First-principles data

In the lab, Cd0.8Zn0.2Te (alloy, F-43m) shows an optical gap of 1.57 eV (300 K, transmission cut-on energy, optical transmission). When Cd4ZnTe5 (space group I-4m2) is calculated with HSE, the calculated direct band gap is 1.65 eV and the calculated band gap with SOC is 1.35 eV.
When Ag2CdSiS4 (Pmn21) is measured, the band gap is 2.56 eV (powder, diffuse reflectance). We ran HSE on Ag2CdSiS4 (space group Pc) and found that its calculated direct band gap is 2.63 eV, its calculated band gap with SOC is 2.55 eV, its volumetric mass density is 4.45 g/cm3 and its decomposition energy (negative if stable) is -20 meV/atom.
When trigonal AlSiCN (space group No. 156) is calculated with HSE, the calculated direct band gap is 5.39 eV.
When hexagonal SrIn2As2 (space group No. 194) is calculated with HSE, the calculated direct band gap is 0.27 eV and the calculated band gap with SOC is 0.25 eV.
When rhombohedral Y3CoO6 (space group No. 148) is calculated with HSE, the calculated direct band gap is 4.51 eV.
When Ca11Si9As16 (space group P1) is calculated with HSE, the calculated direct band gap is 1.45 eV, the calculated band gap with SOC is 1.16 eV, the volumetric mass density is 3.70 g/cm3 and the decomposition energy (negative if stable) is 54 meV/atom.
When orthorhombic Ag2GeSeS2 (space group No. 36) is calculated with r²SCANh, the calculated direct band gap is 1.48 eV, the calculated band gap with SOC is 1.45 eV, the volumetric mass density is 5.08 g/cm3 and the decomposition energy (negative if stable) is 8 meV/atom.
In experiments on Nd2S3 (γ, Th3P4-defect structure, I-43d), the band gap is 2.5 eV. When Nd2S3 (space group Pnma) is calculated with HSE (remark: 4f levels left out), the calculated direct band gap is 1.50 eV.
We ran HSE on PbAs2O4 (space group P21/c) and found that its calculated direct band gap is 3.97 eV.
When rhombohedral SmGaTe2 (space group No. 166) is calculated with HSE (remark: 4f levels left out), the calculated direct band gap is 1.43 eV and the calculated band gap with SOC is 0.27 eV.
We ran HSE on tetragonal K2ZnSnTe4 (space group No. 121) and found that its calculated direct band gap is 1.60 eV and its calculated band gap with SOC is 1.12 eV.
When rhombohedral ZnHfO3 (space group No. 167) is calculated with HSE, the calculated direct band gap is 5.28 eV.